| formula | symmetry | experimental value | functional | remark | static k value |
|---|---|---|---|---|---|
| LaSi2NbO8 | I-4m2 | - | GGA-PBEsol | - | 17.3 |
| HfTiO4 | I41/amd | HfTiO4 (alloy, Pbcn): static permittivity 33 (293 K, dielectric measurement at 1 kHz) | GGA-PBE | - | 28.3 |
| Au3PS3 | No. 161 | - | GGA-PBEsol | - | 11.1 |
| zircon-type yttrium orthovanadate | - | static permittivity 9.9 (polycrystal, microwave dielectric measurement) | GGA-PBEsol | - | 11.5 |
| Al4As3P | No. 215 | - | RPBE | - | 11.2 |
| SiGeC2 | No. 157 | - | GGA-PBEsol | doubtful | 11.4 |
| Al2Ga4P3As3 | No. 1 | - | r²SCAN | - | 11.4 |
| Mg2SnSiN4 | No. 7 | - | r²SCAN | - | 9.1 |
| Hf3TiO8 | No. 71 | - | GGA-PBEsol | - | 50.1 |
| NaLiH2 | No. 123 | - | r2SCAN+D3(BJ)-ATM | - | 69.9 |
| Ge3Si3N8 | No. 166 | - | GGA-PBE | - | 15.4 |
| Sr6AlGaN6 | No. 174 | - | GGA-PBE | doubtful | 15.8 |
| KNaLi6Pb2O8 | No. 1 | - | GGA-PBEsol | - | 12.5 |
| Sc3CuS3TeSe | No. 174 | - | GGA-PBE | - | 10.4 |
| BaLiAgGeSe4 | No. 82 | - | GGA-PBEsol | doubtful | 11.3 |
| SrCa2Ga3Ge3H3 | R3 | - | GGA-PBEsol | doubtful | 24.1 |
| thenardite (Na2SO4) | Fddd | static permittivity 7.9 (298 K) | r²SCAN | - | 5.3 |
| CsK3Na4Se4 | P-43m | - | r²SCAN | - | 8.3 |
| Mg3ZnCd2Te6 | No. 157 | - | GGA-PBEsol | doubtful | 9.6 |
| Zr2SnGeO8 | No. 71 | - | DFT-LDA | - | 20.1 |
| MgCdSSe | No. 160 | - | GGA-PBE | - | 8.6 |
| InGa2Al3AsP5 | No. 8 | - | GGA-PBEsol | - | 11.9 |
| Zn4Te2SeS | P-42m | - | GGA-PBEsol | doubtful | 11.1 |
| tribarium silicate (Ba3SiO5) | No. 140 | - | GGA-PBEsol | - | 27.9 |